Computed values

Formula & Space group & Case & measured & Method & Remark & Volume [Å³/atom] \\
\hline
ordered In$_{0.75}$Al$_{0.25}$N & Pm & - & - & DFT (PBEsol) & - & 14 \\
Zr2MoRu3Si3 & Amm2 & -1% uniaxial strain along [100] & - & DFT (r2SCAN) & - & 15 \\
ErAl$_2$Ge$_2$ & P$\bar{3}$m1 & - & - & DFT (PBEsol) & - & 20 \\
PtSi2C2Sn & Imm2 & +2% uniaxial strain along [100] & - & optB88-vdW & - & 15 \\
ordered In$_{0.5}$Ga$_{0.5}$Sb & P3m1 & - & - & DFT (PBEsol) & - & 32 \\
ordered Ge$_{0.75}$Sn$_{0.25}$ & P3m1 & - & - & DFT (PBEsol) & - & 26 \\
Pd & Fm-3m & - & volume 14.75 Å³/atom (diffraction) & DFT (r2SCAN) & - & 15 \\
Sc$_3$SbSe$_3$Te$_3$ & Pm & - & - & DFT (LDA) & - & 26 \\
LiBi & P4/mmm & - & - & PET-MAD-S 1.6 (machine-learned potential) & - & 24 \\
TaSiC$_2$ & R3m & - & - & PET-OMAD-S (machine-learned potential) & - & 12 \\
Zr$_4$CN$_3$ & Cmmm & +0.75% biaxial strain in the (001) plane & - & MACE-MPA-0 (machine-learned potential) & - & 13 \\
ordered Hf$_{0.8}$Zr$_{0.2}$C & R$\bar{3}$m & +2% biaxial strain in the (0001) plane & - & PET-OMat-S (machine-learned potential) & - & 13 \\
HfZrTiN3 & Imm2 & +0.8% uniaxial strain along [100] & - & DFT (PBEsol) & - & 11 \\
ordered In$_{0.25}$Ga$_{0.75}$Se & Cm & +0.75% uniaxial strain along [100] & - & PBE+D3(BJ) & - & 26 \\
Ga$_4$AsPSb$_2$ & Pm & - & - & PET-MAD-S 1.6 (machine-learned potential) & - & 25 \\
InBi & Immm & +0.5% uniaxial strain along [100] & unstrained InBi (P4/nmm): volume 29.88 Å³/atom (diffraction) & MACE-MPA-0 (machine-learned potential) & - & 31 \\
Sc4In3N7 & R-3m & -1% biaxial strain in the (0001) plane & - & PET-OMAD-S (machine-learned potential) & - & 12 \\
Mo$_5$B$_2$Si T2 phase & - & +2.4% biaxial strain in the (001) plane & unstrained Mo5B2Si (I4/mcm): volume 12.46 Å³/atom (diffraction) & DFT (r2SCAN) & - & 13 \\
Sr$_2$ZrRuO$_6$ & I4/m & - & - & DFT (PBE) & - & 13 \\
NaLiCo$_2$O$_4$ & Pmm2 & -1.6% uniaxial strain along [001] & - & PET-OMAD-S (machine-learned potential) & - & 9 \\
LaRu$_3$SiSb & P$\bar{6}$m2 & -0.8% uniaxial strain along [1-100] & - & DFT (PBEsol) & - & 18 \\
MnS2 & Pa-3 & - & - & LAK & doubtful & 20 \\
W$_2$PtReS$_8$ & P3m1 & - & - & rVV10 & - & 19 \\
SbBr3 & P63 & - & SbBr3 (P212121): volume 34.39 Å³/atom (diffraction) & AM05 & - & 42 \\
L12 ScPt$_3$ & - & - & volume 15.45 Å³/atom (diffraction) & PET-OMat-S (machine-learned potential) & - & 16 \\
SnSi$_4$CGe$_4$ & R3m & at 3 GPa & - & DFT (PBE) & - & 20 \\
NbWMo$_2$S$_8$ & Cm & at 3 GPa & - & PBE+D3(BJ) & - & 17 \\
CrTiCN & R3m & - & - & PET-OMat-S (machine-learned potential) & not the ground state & 9 \\
L12 La3In & Pm-3m & -1% biaxial strain in the (110) plane & unstrained La3In (Pm-3m): volume 32.88 Å³/atom (diffraction) & MACE-MPA-0 (machine-learned potential) & - & 32 \\
ordered Ga$_{0.25}$Al$_{0.75}$Sb & P$\bar{4}$m2 & at 8 GPa & - & PET-MAD-S 1.6 (machine-learned potential) & - & 26 \\
AlB$_5$N$_6$ & Amm2 & - & - & GFN1-xTB (tight binding) & doubtful: it relaxed to a cell whose proportions differ from the given one's by over 8% & 11 \\
tin carbide & P6$_3$mc & - & - & PET-OMat-S (machine-learned potential) & - & 16 \\